Task: estimate the optPBE-vdW result for Ge$_{2}$SiC (Pmm2) (-1.5% biaxial strain parallel to (001)) (remark: doubtful: the k-mesh, or the interpolation on it, may be too coarse).
Answer: mean atomic volume 16.2 Å3/atom

Task: estimate the PET-MAD-S 1.6 (machine-learned potential) result for ordered InP$_{0.5}$Sb$_{0.5}$ (R3m) (keeping the In$_{2}$AsSb lattice) (remark: without LO-TO splitting).
Answer: highest-frequency Γ mode without LO–TO splitting 303 cm-1

Q: What does PBEsol give for ordered Sn$_{0.25}$Ge$_{0.125}$Si$_{0.625}$ (Pm)?
A: The min. optical phonon freq. at Γ (imag. as negative) is 43.80 cm-1.

Task: estimate the PBEsol result for ZrPtGe (P63mc).
Answer: mean atomic volume 17.5 Å3/atom
In experiments on ZrPtGe (Pnma), the volume is 16.91 Å³/atom (295 K, diffraction).

Q: What does PBEsol give for Ca$_{2}$RuNiGe$_{2}$ (P-4m2)?
A: The basal-plane ρλ is 16.46 10⁻¹⁶ Ω m², the ρ$_{0λ}$ along c is 16.57 10⁻¹⁶ Ω m², the polycrystalline Poisson's ratio ν (Hill average) is 0.248, the isotropic aggregate V$_{P}$ is 4.656 km/s, the speed of sound (shear waves, polycrystal) is 2.697 km/s and the Debye temperature from elastic constants is 332.9 K.

Q: What does r2SCAN give for Zn$_{5}$Cu$_{3}$ (P4/mmm)?
A: The mean atomic volume is 12.8 Å3/atom.

Q: What does AM05 give for ordered K$_{0.2}$Na$_{0.8}$I (R-3m)?
A: The mean atomic volume is 36.5 Å3/atom.

Task: estimate the PET-OMat-S (machine-learned potential) result for Hf4AuC2P (P-6m2).
Answer: min. optical phonon freq. at Γ (imag. as negative) 61.53 cm-1

Q: What does OFR2 give for TiMo$_{2}$ (Fd-3m)?
A: The near-Fermi-level density of states (DOS, window half-width ≈ 0.4 eV) is 0.661 states/eV per atom.

Task: estimate the HSE06 result for Si$_{2}$GeP$_{4}$ (Imma).
Answer: mean atomic volume 17.6 Å3/atom

Task: estimate the HISS result for ScIrGa$_{2}$ (Cmcm) (at 3 GPa).
Answer: near-Fermi-level density of states (DOS, window half-width ≈ 0.2 eV) 0.429 states/eV per atom

Task: estimate the SevenNet-0 (machine-learned potential) result for RuNiCu (I4mm).
Answer: bulk elastic modulus 180 GPa

Task: estimate the N12-SX result for LaAuZn$_{2}$Si (Imm2).
Answer: calculated VBM–CBM gap 0.00 eV

Task: estimate the rVV10 result for Au4Se4Br3Cl (P1).
Answer: ΔH$_{f}$ -0.23 eV atom⁻¹

Q: What does r2SCAN give for Cs$_{4}$IrO$_{4}$ (C2/m)?
A: The min. optical phonon freq. at Γ (imag. as negative) is 56.82 cm-1.

Task: estimate the PBEsol result for HfGe2 (Fddd) (on the lattice of TiGe2) (remark: without LO-TO splitting).
Answer: highest-frequency Γ mode without LO–TO splitting 298 cm-1

Task: estimate the PBEsol result for Pt$_{5}$Sn (C2/m).
Answer: ΔH$_{f}$ -0.22 eV atom⁻¹

Q: What does WC give for Rb$_{2}$CdF$_{4}$ (I4/mmm)?
A: The average electron effective mass is 0.52 m_e.

Task: estimate the PBEsol result for LaZnPN (R3m).
Answer: orientation-averaged ρλ product 13.22 10⁻¹⁶ Ω m², basal-plane ρλ 12.89 10⁻¹⁶ Ω m², ρ$_{0λ}$ along c 13.92 10⁻¹⁶ Ω m², polycrystalline Poisson's ratio ν (Hill average) 0.356, isotropic aggregate V$_{P}$ 4.733 km/s and speed of sound (shear waves, polycrystal) 2.239 km/s

Task: estimate the HSE06 result for CoZnSb (F-43m).
Answer: min. optical phonon freq. at Γ (imag. as negative) 159.1 cm-1

Task: estimate the r2SCAN result for stannite-type copper cadmium tin selenide (biaxially strained by -3.6% in the (100) plane, cell otherwise fixed) (remark: without LO-TO splitting).
Answer: highest-frequency Γ mode without LO–TO splitting 253 cm-1

Task: estimate the HSE06 result for KZn2BO3Cl2 (R32).
Answer: length of lattice vector a 4.957 Å, c-axis length 26.85 Å, ρ 2.612 g cm⁻³, average nearest-neighbor distance 1.905 Å and average distance between Zn and its 3 nearest neighbours 1.955 Å
Experimentally, it has a = 4.962, c = 26.386 Å (293 K, X-ray diffraction).

Q: What does r2SCAN give for Ag2CdSiTe4 (I-42m)?
A: The ΔH$_{f}$ is -0.22 eV atom⁻¹.

Task: estimate the PBEsol+SOC result for Sr$_{2}$Mn$_{2}$OSe$_{2}$F$_{2}$ (I4/mmm) (at 12 GPa) (remark: doubtful).
Answer: near-Fermi-level density of states (DOS, window half-width ≈ 0.2 eV) 0.455 states/eV per atom